DFT results

PBEsol run on Au1 I3 Rb1 [C2/m] finished: V/N = 39 Å³/atom [lab value: volume = 40.85 Å³/atom (295 K, diffraction)]
PBE0@PBE run on orthorhombic silicon diselenide, +1.5% biaxial strain in the (100) plane finished: computed maximum bandgap in the neighbourhood of the Fermi energy = 3.184 eV, computed HOMO-LUMO energy gap ΔE_HL = 3.184 eV [lab value: unstrained SiSe2 (phase not stated): band gap = 2.4 eV]
LAK run on As1 Ga1 In1 Sb1 [R3m] (remark: doubtful: it includes the strain energy of another functional's geometry) finished: E_f = -0.4 eV/atom
PBEsol run on CoPtSi2 [Pmc21], (010) surface, 5.9 Å film finished: DOS near E_F (about ±0.2 eV) = 0.467 states/eV per atom
PBE run on Al1 As1 B1 Sb1 [Pmm2], neutral antisite antimony on the arsenic sublattice (SbAs), 32-atom supercell finished: DOS near E_F (about ±0.4 eV) = 0.093 states/eV per atom
r²SCAN+rVV10 run on r-boron nitride [R3m], free-standing 2D crystal, 2 monolayers finished: computed minimum direct band gap = 5.238 eV [lab value: BN (hexagonal (layered), P63/mmc): smallest direct gap = 6.42 eV (film, 300 K, photocurrent excitation spectroscopy)]
LDA run on manganese disulfide(001) surface [Fd-3m], film thickness 9.3 Å finished: computed bandgap = 0.0 eV [lab value: bulk MnS2 (Pa-3): band gap = 2.0 eV (approximate value quoted from Zhou et al.)]
Stillinger-Weber (force field) run on Hg1 Se1 Te2 Zn2 [Imm2] finished: bulk modulus K = 54 GPa
PW91 run on Mg1 Te2 Zn1(11-20) surface [R3m], film thickness 8.8 Å finished: computed minimum direct band gap = 2.139 eV
PBEsol run on C1 N1 Nb1 Ti1(11-20) surface [R3m], film thickness 9.3 Å finished: work function = 3.7 eV
r2SCAN run on HfSnO4 [Pnc2], (010) surface, 7.3 Å film finished: computed bandgap = 2.9 eV
PBEsol run on palladium ditelluride [P-3m1] finished: V/N = 24 Å³/atom [lab value: volume = 23.90 Å³/atom (113 K, diffraction)]
PBE run on Li2 Nb1 O6 Ta1(11-20) surface [R-3], film thickness 5.2 Å (remark: doubtful: the cells may differ in a second way, such as a distortion that only some of them made, so their differences needn't come from the stated change) finished: average nearest-neighbor distance = 1.878 Å, shortest interatomic distance d_min = 1.779 Å
PBE run on HfZrTi2O8 [Pmm2], Nb substituting for Ti (site 1 of 2), 1 in 4 finished: substitution energy E_sub = 1.3 eV
HSE06 run on Cd3 Hg1 S3 Se1 [Pm] finished: computed bandgap = 1.1 eV
r2SCAN run on Al1 As2 Ga1 [P4/mmm], zinc at the aluminum position (ZnAl), substituted fraction x = 1/8 (remark: doubtful: it includes the strain energy of another functional's geometry) finished: substitution energy E_sub = 0.6 eV